Benchmark for BaHgSnS4 (Ama2)

Band gap: calculated: r²SCAN 2.32 eV; GW (G0W0@r2SCAN) 3.22 eV; r2SCAN+rVV10 2.30 eV; DD-RSH-CAM with spin-orbit coupling 3.51 eV; HSE 2.92 eV; evGW0 3.39 eV; GGA-PBE 1.83 eV | measured: 2.77 eV (powder)